## Mo (molybdenum)
PBEsol results
average distance an electron travels between collisions at 300 K: 12.70 nm

## Pt (platinum), +1.2% (001) biaxial strain
r2SCAN results
phonon contribution to the basal-plane electrical resistivity at 300 K: 10.86 μΩ cm
phonon contribution to the c-axis resistivity at 300 K: 11.23 μΩ cm
λep: 0.738
average distance an electron travels between collisions at 300 K: 4.826 nm
measured: unstrained Pt (Fm-3m): resistivity 10.5 μΩ cm (polycrystal, 293 K, handbook value), resistivity 10.6 μΩ cm (wire), electron–phonon coupling constant 0.6 (empirical, from tunnelling, Tc and specific heat)

## CuNaSi (space group P63/mmc, no. 194)
PBEsol results
V/N: 19.5 Å3/atom

## AlSb (aluminum antimonide), +3% [110] uniaxial strain
PBEsol results
computed minimum direct energy gap: 1.243 eV
measured: unstrained AlSb (zincblende, F-43m): smallest direct gap 2.39 eV (0 K)